Simulation summary

Hf3As4 in C2/m, No. 12 was studied in SOGGA11, where its cell volume per atom equals 23.0 Å3/atom. Within GGA-PBEsol, RuCo2NiAl2 in P3m1, No. 156 is found to have a min. optical phonon freq. at Γ (imag. as negative) of 161.0 cm-1. Within r²SCAN, NiVO4 in P2/c is found to have a shortest O nearest-neighbour distance of 1.780 Å and a maximum first-shell O–neighbour separation r_max of 2.019 Å. USbBi in P4/nmm, No. 129 was studied in GGA-PBEsol, where its computed energy gap equals 0.00 eV. Ti2AuAg in I4/mmm, No. 139 was studied in MACE-MPA-0 (machine-learned potential), where its cell volume per atom equals 17.1 Å3/atom. In3Al3P4As2 in P3m1, No. 156 (+1% biaxial strain in the (0001) plane) was studied in PET-OMat-S (machine-learned potential), where its cell volume per atom equals 24.8 Å3/atom. CrPd12 in Im-3 was studied in optB86b-vdW (remark: not the ground state), where its magnetic moment equals 0.08 μ_B/atom. Within vdW-DF, bismuth(III) telluride (Bi2Te3) in R-3m, No. 166 (at 2 GPa) is found to have a cell volume per atom of 35.3 Å3/atom. In the lab, Bi2Te3 (R-3m) at ambient pressure shows a volume of 33.87 Å³/atom (diffraction). RhFeBi2O8 in Cmmm, No. 65 was studied in PBEsol+DMFT, where its maximum PM-phase persistent d-shell moment equals 4.613 μB and its largest instantaneous d-shell magnetic moment equals 4.657 μB. Within MACE-MPA-0 (machine-learned potential), AgRh2CoAl4 in R-3m, No. 166 is found to have an E_f of -0.66 eV atom⁻¹. Within r2SCAN0, RbNbP2O8 in C2/m, No. 12 is found to have a computed energy gap of 5.38 eV. RhIn2 in Pnma, No. 62 was studied in BEEF-vdW, where its electronic DOS in a window of about ±0.4 eV centered on the Fermi energy equals 0.409 states/eV per atom and its ΔE (vs. Fm-3m phase) equals -22.57 meV per atom.